DFT results

SnNiCo₂ (P4/mmm, No. 123); GAM (remark: doubtful); volume per atom: 13.3 Å^3/atom
zinc-blende tungsten carbide; RPA@r2SCAN; ΔE_f: 0.57 eV/atom [measured: WC (α, P-6m2): formation enthalpy -9.67 kcal/mol (298.15 K)]
Zn₃Hg₃Se₅Te (P3m1, No. 156); HSE; theoretical lowest direct band-gap energy E_dir: 0.560 eV
AlIn₅P₄As₂ (P3m1, No. 156); MS0; effective mass of electrons: 0.07 mₑ
HgB2GeO6 (R-3), -2.25% biaxial strain in the (11-20) plane, other dimensions held; GGA-PBEsol (remark: doubtful); hole effective mass m_h* harmonically averaged over directions: 1.723 mₑ
Y₄S₃O₄ (Amm2, No. 38); SevenNet-l3i5 (machine-learned potential); lowest optical phonon frequency at Γ (imaginary shown as negative): 71.31 cm⁻¹
NaBaSnNbO6 (F-43m); MACE-MPA-0 (machine-learned potential); polycrystalline longitudinal elastic wave velocity v_l: 6.790 km/s; shear sound speed (polycrystalline): 3.897 km/s; θ_D from the mean sound velocity: 538.0 K
Zn₃Mg₃S₂Se₄ (P3m1, No. 156); GGA-PBEsol; static ε_r: 8.5
cubic cadmium sulfide (F4̄3m, No. 216); GGA-PBEsol; hole effective mass m_h* harmonically averaged over directions: 0.270 mₑ; G_H: 17.69 GPa; isotropic Young's modulus in the Voigt–Reuss–Hill (VRH) scheme: 48.41 GPa; isotropic Poisson ratio (VRH): 0.368; polycrystalline longitudinal elastic wave velocity v_l: 4.195 km/s; shear sound speed (polycrystalline): 1.915 km/s [measured: CdS (P63mc): hole mass 0.8 m_e (300 K), Young's modulus 45 GPa, Poisson's ratio 0.364 (isotropic average of measured elastic constants), longitudinal speed of sound 4.47 km/s; CdS (hexagonal, P63mc): shear modulus 15 GPa (polycrystal, 293 K); CdS (wurtzite, P63mc): transverse speed of sound 1.84 km/s]
RbTe (Pbam, No. 55); GGA-PBEsol (remark: doubtful); effective mass of electrons: 0.74 mₑ
TiZrSnSe₆ (Cm, No. 8); r2SCAN+rVV10; avg. NN distance at the Sn site (6 neighbors): 2.705 Å
Zr₃Ca₄O₁₀ (I4/mmm, No. 139), at 6 GPa; rigid-ion Morse (force field); volume per atom: 13.8 Å^3/atom
copper cadmium tin sulfide (Fmm2, No. 42); TPSSh; theoretical E_g: 0.74 eV [measured: Cu2CdSnS4 (tetragonal, I-42m): band gap 1.4 eV]
C₁₀H₈N₂S₂ (P2₁/c, No. 14), at 4 GPa; HSE06+D3; longest S bond length in the first coordination shell: 1.732 Å; relative volume change: -17.96 %
Ta3TiW2C3 (P3m1); SCAN; D(E) averaged from about 0.2 eV below to about 0.2 eV above E_F: 0.454 states/eV per atom
PbNiTeO₆ (P312, No. 149); HSE; theoretical lowest direct band-gap energy E_dir: 1.994 eV
Cu₈Co (I4/mmm, No. 139); r²SCAN (remark: doubtful: it includes the strain energy of another functional's geometry); ΔE_f: 0.06 eV/atom
LaPtGaSi (Cmcm); r²SCAN; D(E) averaged from about 0.2 eV below to about 0.2 eV above E_F: 0.404 states/eV per atom
CdSr₃Sb₂O₉ (P3̄m1, No. 164); HSE; theoretical lowest direct band-gap energy E_dir: 2.475 eV
GaAl₂CuMn₂ (I4/mmm, No. 139); PET-OMat-S (machine-learned potential); B_0: 131 GPa
HfAc₂N₂Se₂ (I4/mmm, No. 139), on the lattice of Ac2HfN2S2; GGA-PBEsol; energy at which optical absorption first reaches 10 per micrometre: 2.373 eV; 589 nm reflectivity: 29.97 %; refractive index at a wavelength of 589 nm: 3.380; extinction coefficient k at 589 nm: 0.350; refractive index at a wavelength of 193 nm: 2.292; extinction coefficient k at 193 nm: 2.267
Li₄Rb₃KTe₄ (I4mm, No. 107); HSE (remark: doubtful); hole effective mass m_h* harmonically averaged over directions: 0.792 mₑ
Al₄GaP₂As₃ (I4̄m2, No. 119); MACE-MPA-0 (machine-learned potential); lowest optical phonon frequency at Γ (imaginary shown as negative): 74.77 cm⁻¹
C₆H₅FN₂ (P1̄, No. 2), at 1.5 GPa; rVV10; theoretical lowest direct band-gap energy E_dir: 3.381 eV